Simulation summary

At the DFT-HSE06 level, GaInO7Zn4 (space group P63/mmc, No. 194) (uniaxial [1-100] strain of +3%, laterally clamped) shows a theoretical minimum direct energy gap of 2.664 eV.

According to DFT (LDA), Mg3N2 (space group P63/mmc) (-2.25% biaxial strain in the (0001) plane) has a theoretical minimum direct energy gap of 1.634 eV. Experiment gives unstrained Mg3N2 (anti-bixbyite, Ia-3) a band gap of 2.8 eV.

At the rSCAN level, silicon carbide (SiC) (space group P42/mnm, No. 136) shows a theoretical minimum direct energy gap of 3.326 eV. In the lab, SiC (cubic, F-43m) shows a smallest direct gap of 6.0 eV (300 K).

At the TASK level, CaCl2 (space group Fm-3m) shows a theoretical minimum direct energy gap of 6.782 eV. When CaCl2 (Pnnm) is measured, the band gap is 10.5 eV (single crystal, XPS and quantum yield).

At the PBE0 level, AlGaInSb3 (space group Cmc21, No. 36) shows a theoretical minimum direct energy gap of 1.516 eV.

At the GW (G0W0@PBEsol) level, BiSbTe5 (space group Cm, No. 8) (-3% strain applied along the [010] axis) shows a theoretical minimum direct energy gap of 1.017 eV.

According to DFT-HSE06, Hf3O8Sn (space group P-43m, No. 215) (lattice parameters set to Hf3GeO8 values) has a theoretical minimum direct energy gap of 6.096 eV.

According to DFT-HSE06, BaInP (space group P3m1) has a theoretical minimum direct energy gap of 0.817 eV.

At the DFT-HSE06 level, MgO3Zn2 (space group Immm, No. 71) shows a theoretical minimum direct energy gap of 2.297 eV. Experiment gives MgO3Zn2 (alloy, P63mc) a band gap of 3.99 eV (film, optical transmission).

According to DD-PBE0, CdCl3 (space group C2, No. 5) has a theoretical minimum direct energy gap of 5.912 eV.

According to r²SCAN0, ordered Cd0.4Hg0.4Zn0.2Se (space group R3m, No. 160) has a theoretical minimum direct energy gap of 1.453 eV.

At the TPSS level, La2Mn2O3Te2 (space group I4/mmm) (-2.4% biaxial strain in the (100) plane, other dimensions held) shows a theoretical minimum direct energy gap of 0.460 eV.

According to TASK, CsK4H5 (space group C2/m) (-0.5% biaxial strain in the (001) plane) has a theoretical minimum direct energy gap of 5.500 eV.

At the DFT-HSE06 level, Ag3NbS2SeTe (space group Cm, No. 8) (+2% (001) biaxial strain) shows a theoretical minimum direct energy gap of 2.545 eV.

At the DFT (LDA) level, ottemannite tin sesquisulfide (-0.5% (001) biaxial strain) shows a theoretical minimum direct energy gap of 0.369 eV.

At the DFT-HSE06 level, GeC (space group P-6m2) (-1% biaxial strain in the (0001) plane) shows a theoretical minimum direct energy gap of 2.637 eV.

At the DD-r²SCANH level, InKS2 (space group R-3m, No. 166) shows a theoretical minimum direct energy gap of 3.707 eV.

At the CAM-B3LYP level, Bi2Ti4O11 (space group C2/m) shows a theoretical minimum direct energy gap of 7.056 eV.

At the DFT-HSE06 level, Ca2SnO4 (space group Pbam) (+1.5% biaxial strain in the (001) plane) shows a theoretical minimum direct energy gap of 4.531 eV, a strain energy per atom of 4.803 meV atom⁻¹ and an average in-plane stress (σxx + σyy)/2 (tensile > 0) of 3.863 GPa. Measurements on unstrained Ca2SnO4 (Pbam) find a band gap of 5.05 eV.

At the B1WC level, gamma-germanium(IV) nitride (under an applied pressure of 10 GPa) shows a theoretical minimum direct energy gap of 3.550 eV.

According to TASK, AlB2N3 (space group Imm2, No. 44) (+1% (010) biaxial strain) has a theoretical minimum direct energy gap of 4.647 eV.

At the DSH level, ordered Mg0.5Zn0.5S (space group R3m, No. 160) (-3% (0001) biaxial strain) shows a theoretical minimum direct energy gap of 4.455 eV.

According to DSH, Mg2Cd2HgSeTe4 (space group Cm) (-3% biaxial strain in the (010) plane) has a theoretical minimum direct energy gap of 1.896 eV.

According to evGW0@r²SCAN, Al6As5P (space group P-4m2, No. 115) (under an applied pressure of 2 GPa) has a theoretical minimum direct energy gap of 2.042 eV.